First-principles data

Task: estimate the DFT-HSE06 result for SiGe (space group P-6m2) (+2% uniaxial strain along [11-20]) (remark: doubtful: the step to a band edge, which was taken from another method's bands, may not hold here).
Answer: computed direct band gap 0.871 eV

Q: What does AM05 give for orthorhombic Na₂GeO₃ (space group Cmc2₁) (at 15 GPa)?
A: The computed direct band gap is 3.843 eV.

Q: What does HSE06@PBE give for hexagonal RbCl (space group P6₃/mmc)?
A: The computed direct band gap is 5.882 eV.
When RbCl (rock salt, Fm-3m) is measured, the band gap is 8.5 eV (mostly low-temperature values).

Q: What does GW (G0W0@PBE) give for hexagonal MoSeTe (space group P-6m2) (ε_biax = -4.5% in the (0001) plane, all other strains zero)?
A: The computed direct band gap is 1.060 eV.

Task: estimate the HSEsol result for tetragonal SiS2 (space group I-42d) (on the lattice of GeS2).
Answer: computed direct band gap 4.276 eV

Task: estimate the HSE06@PBE result for beta-SiBr₄ (biaxially strained by +0.5% in the (100) plane).
Answer: computed direct band gap 5.444 eV

Task: estimate the HSE06@PBE result for tetragonal CaHfO₂I₂ (space group P4mm) (at 2 GPa).
Answer: computed direct band gap 3.368 eV

Task: estimate the PBE+D3(BJ) result for wurtzite InP (space group P6₃mc).
Answer: computed direct band gap 0.666 eV
In experiments on InP (P63mc), the band gap is 1.42 eV (nanostructure, 300 K, photoluminescence).

Task: estimate the DFT-PBE result for monoclinic ordered Sc₀.₆In₀.₄N (space group C2/m) ([001] axis strained uniaxially by -0.5%).
Answer: computed direct band gap 1.419 eV

Q: What does GW (G0W0@PBE) give for orthorhombic ordered Cd₀.₅Zn₀.₅Se₀.₅Te₀.₅ (space group Pmm2)?
A: The computed direct band gap is 1.438 eV.

Task: estimate the DFT-PBEsol result for tetragonal Li₂ZnSnSe₄ (space group I-4) (biaxially strained by +2% in the (001) plane).
Answer: computed direct band gap 1.388 eV
As measured, unstrained Li2ZnSnSe4 (Pc) has a band gap of 2.0 eV (powder, diffuse reflectance).

Task: estimate the HSE06@PBE result for hexagonal SiAs₂O₇ (space group P6₃/m).
Answer: computed direct band gap 4.833 eV

Q: What does PBE0@PBE give for cubic Ca₂SbPO₆ (space group Fm-3m)?
A: The computed direct band gap is 5.081 eV.

Q: What does PBEsol+D3(BJ) give for trigonal ordered In₀.₂₅Ga₀.₇₅S (space group P3m1)?
A: The computed direct band gap is 1.139 eV.

Q: What does LAK give for rhombohedral ordered Hf₀.₅Zr₀.₅O₂ (space group R-3m)?
A: The computed direct band gap is 4.345 eV.

Task: estimate the B3LYP result for cubic Rb₃ScCl₆ (space group Fm-3m).
Answer: computed direct band gap 5.983 eV